Formula	Space group	System	Method	Remark	Result	measured
GeInSbSe	P3m1	in the unit cell of GeGaSbSe	SevenNet-l3i5+D3(BJ) (machine-learned potential)	without LO-TO splitting	highest zone-center phonon 258 cm⁻¹	-
LaAuS<sub>2</sub>	P2<sub>1</sub>/m	+1.2% axial strain in the [100] direction	PET-OMat-S (machine-learned potential)	doubtful	volume 32 Å³ per atom	-
PtCu<sub>2</sub>Al	F-43m	-	DFT (LDA)	-	density of states within about 0.2 eV of the Fermi level 0.320 states/eV per atom; mean Fermi velocity 10.08 10⁵ m/s	-
YAlOSe<sub>2</sub>	P4/nmm	-	AM05	-	hole mass (harmonic mean over directions) 0.419 m_e	-
GaAl2N3	Immm	-	PET-MAD-S 1.6 (machine-learned potential)	-	volume 9 Å³ per atom	-
In4GaAlN6	P3m1	-	MN15	-	theoretical band gap 2.8 eV	-
ordered Hf<sub>0.5</sub>Zr<sub>0.5</sub>MoSi	Cm	in the unit cell of HfZrTa<sub>2</sub>Si<sub>2</sub>	vdW-DF-cx	-	density of states within about 0.2 eV of the Fermi level 0.645 states/eV per atom	-
ordered BaSn<sub>0.5</sub>Ge<sub>0.5</sub>	Amm2	biaxially strained by +1.5% in the (001) plane	DFT (PBEsol)	without LO-TO splitting	highest zone-center phonon 161 cm⁻¹	-
InSbS	P21/m	-	PET-OMat-S (machine-learned potential)	without LO-TO splitting	highest zone-center phonon 260 cm⁻¹	-
YZrAl<sub>6</sub>	P-6m2	-	r2SCAN+SOC	-	formation energy -0.5 eV per atom	-
GaAlPBi	Pmm2	-	PET-MAD-S 1.6 (machine-learned potential)	without LO-TO splitting	highest zone-center phonon 381 cm⁻¹	-
Ba3WO6	R-3	-	PET-OMat-S (machine-learned potential)	-	elastic constant C44 20.85 GPa; highest zone-centre vibration of the computed cell 723.8 cm⁻¹; Poisson's ratio (Hill average) 0.356; longitudinal speed of sound in a polycrystal 4.386 km/s; transverse speed of sound in a polycrystal 2.074 km/s; elastic Debye temperature 259.1 K	-
chalcopyrite ZnSnN2	I-42d	at 7.5 GPa	hybrid DFT (HSE06)	-	volume 13 Å³ per atom	-
Ti<sub>2</sub>Cu<sub>3</sub>	C2/m	in the unit cell of Ti<sub>2</sub>Pd<sub>3</sub>	DFT (PBEsol)	doubtful	phonon-limited resistivity at 300 K 118 μΩ cm	unstrained Ti2Cu3 (amorphous): resistivity 190 μΩ cm (metallic glass, approximate value)
ZrCdGa<sub>2</sub>	P4/mmm	-	DFT (PBEsol)	-	density of states within about 0.2 eV of the Fermi level 0.298 states/eV per atom; shear modulus (Hill average) 56.04 GPa; Young's modulus (Hill average) 142.7 GPa; elastic constant C11 168.9 GPa; elastic constant C12 75.59 GPa; elastic constant C13 66.97 GPa	-
chalcopyrite CuInSe<sub>2</sub>	-	biaxially strained by +2.4% in the (110) plane	DFT (PBEsol)	without LO-TO splitting	highest zone-center phonon 202 cm⁻¹	unstrained CuInSe2 (I-42d): highest zone-centre phonon 212 cm⁻¹ (unpolarised far-infrared reflectivity)
Mg2Zn2S3Se	Pm	-1.6% uniaxial strain along [010]	PBEsol+D3(BJ)	-	energy relative to the unstrained cell 1.135 meV/atom; uniaxial stress, positive in tension -1.074 GPa	-
Ni<sub>2</sub>CuIn	P4/mmm	in the unit cell of Pd<sub>2</sub>CuIn	BLYP	-	density of states within about 0.2 eV of the Fermi level 0.506 states/eV per atom; mean Fermi velocity 3.323 10⁵ m/s; largest spin moment on one atom 0.000 μB	-
CoS	F-43m	-	hybrid DFT (HSE06)	without LO-TO splitting	highest zone-center phonon 419 cm⁻¹	-
TiWMoSi<sub>6</sub>	Fmm2	-	DFT (PBEsol)	-	elastic Debye temperature 673.6 K	-
HfSSe	P63mc	-	optB88-vdW	without LO-TO splitting	highest zone-center phonon 308 cm⁻¹	-
zinc blende BAs	-	at 3 GPa	AFQMC	-	volume 13 Å³ per atom	BAs (F-43m) at ambient pressure: volume 13.63 Å³/atom (diffraction)
BaHfP<sub>2</sub>O<sub>8</sub>	P-3m1	-	DFT (PBEsol)	-	formation energy -2.9 eV per atom	-
Sn2PtS5Se	P3m1	-	rVV10	-	volume 22 Å³ per atom	-
Cs2CaMnBr6	P-3m1	-	hybrid DFT (HSE06)	-	density 3.744 g/cm³; mean distance to the nearest neighbour 2.964 Å; lattice constant a 7.866 Å; lattice constant c 6.953 Å; mean distance from the Ca site to its 6 nearest neighbours 2.873 Å	-
BaCdOSe	P6<sub>3</sub>mc	biaxially strained by -0.75% in the (0001) plane	DFT (r2SCAN)	-	volume 25 Å³ per atom	-
Mn2N	P63/mmc	+3.6% biaxial strain in the (0001) plane, other dimensions held	HSE12s	-	theoretical band gap 0.0 eV	-
Sc4In3N7	R3m	-	DFT (PBEsol)	-	static dielectric constant 44	-
BaSb<sub>2</sub>O<sub>6</sub>	Pbam	-	PET-OMat-S+D3(BJ) (machine-learned potential)	without LO-TO splitting	highest zone-center phonon 727 cm⁻¹	-
CaLaPdCu	F-43m	-	hybrid DFT (HSE06)	doubtful: it includes the strain energy of another functional's geometry	formation energy -0.5 eV per atom	-
Ga<sub>3</sub>AlAsBi<sub>3</sub>	Pmm2	-	hybrid DFT (HSE06)	-	theoretical band gap 0.0 eV	-
rhombohedral LaGaO<sub>3</sub>	-	biaxially strained by +3.6% in the (0001) plane	HSE12s	-	theoretical smallest direct gap 5.051 eV	unstrained LaGaO3 (Pnma): band gap 4.4 eV